With DFT (r2SCAN), we obtain for the (2 1 1) AgCu4Nd surface (F-43m) a surface energy of 1.43 J/m^2. Calculations on epsilon1-Cu3Ge (Pmmn) with DFT (PBEsol) yield an incompressibility of 149 GPa. Calculations on BiIn3Se2 (I4/mmm) with RPBE (remark: on (110)) yield a Cdl (RPBE) of 15.1 μF/cm² and a potential of zero charge (RPBE) of -0.67 V. Calculations on ordered Hf1.5Ti0.5N (Pm) with DFT (r2SCAN) yield a density ρ of 11.60 g/cm3, an E_coh per atom of 6.91 eV/atom and an electronic density of states at the Fermi level N(EF) of 0.41 per eV per atom. With r²SCAN+rVV10, we obtain for O11Ta2W2 (R-3m) a formation energy from the elements of -2.65 eV/atom. Calculations on BaBiBS4 (C2/m) with DFT (r2SCAN) yield a calculated Eg (direct) of 2.46 eV. Experimentally, it has a band gap of 2.34 eV (experimental value quoted from Geng et al.). With an optimally tuned hybrid (PBE-based, with a spin-orbit correction), we obtain for Ag2Ti4O9 (C2/m) a calculated Eg,dir − Eg,fund (OT hybrid functional) of 0.02 eV. With r²SCAN+U, we obtain for CuNbO3 (C2/m) a flatness of the equilibrium crystal shape of 1.08, a relative area of the most exposed facet family in the Wulff construction of 45 %, a nanoparticle formation energy (size 5 nm) of -2.172 eV/atom and a degree of sphericity of the equilibrium crystal habit of 0.879. Calculations on GeNb3Te6 (Pnma) with r²SCAN+rVV10 yield an atomic volume of 26.6 Å3/atom. With r²SCAN+rVV10, we obtain for BaBi2Pd2 (P2_1/m) an atomic volume of 26.1 Å3/atom. With the study of a defect (r²SCAN, against HSE06's band edges), we obtain for the nitrogen interstitial in Cu10Hg3S20Sn5Zn2 (C2) a formation energy of the defect with the Fermi level at mid-gap, under growth conditions that favour it of 3.50 eV and a ΔEf of the interstitial (EF at mid-gap, μ of the pure element) of 2.47 eV. With hybrid DFT (HSE06), we obtain for W2O4(PO4) (P212121) a calculated bandgap energy of 0.00 eV.